With r2SCAN+rVV10, we obtain for Cr2YAs3 (Cmcm) a largest site-resolved magnetic moment of 2.83 Bohr magnetons, a magnetic polarization J of 0.03 T, a magnitude of the spin polarisation of the Fermi-level density of states of 66 % and an energetic preference for ferromagnetism over the lowest-lying alternative ordering of -118 meV per magnetic atom.
Calculations on CuBS2 (C222) with HSE06 yield a calculated smallest direct gap of 2.83 eV. In the lab, CuBS2 (I-42d) shows an optical gap of 3.61 eV (at an unstated temperature, by diffuse reflectance, on a powder).
Calculations on SnLa2O5 (C2/c) with r2SCAN+rVV10 yield a ρ_calc of 7.12 g/cm3, an E_compound − E_competing phases of 37 meV/atom and a cohesive energy of 6.39 eV/atom.
Calculations on a (10-1)-oriented surface of AlPt2Li (P21) with r2SCAN yield a γ_surf of 1.21 J/m².
Calculations on SnInAu2ScTh (P-4m2) with r2SCAN yield a G of 42 GPa and a Young's modulus E of 110 GPa.
Calculations on Hf8MnB18 (R-3m) with r2SCAN yield a formation energy per atom of -0.96 eV/atom.
Calculations on TiMn3Ir4 (Cmmm) with SCAN yield a formation energy per atom of -0.66 eV/atom.
With r2SCAN+U, we obtain for NiLi2O2 (P-3m1) a largest site-resolved magnetic moment of 1.69 Bohr magnetons, a magnetic polarization J of 0.00 T and an energetic preference for ferromagnetism over the lowest-lying alternative ordering of -1 meV per magnetic atom.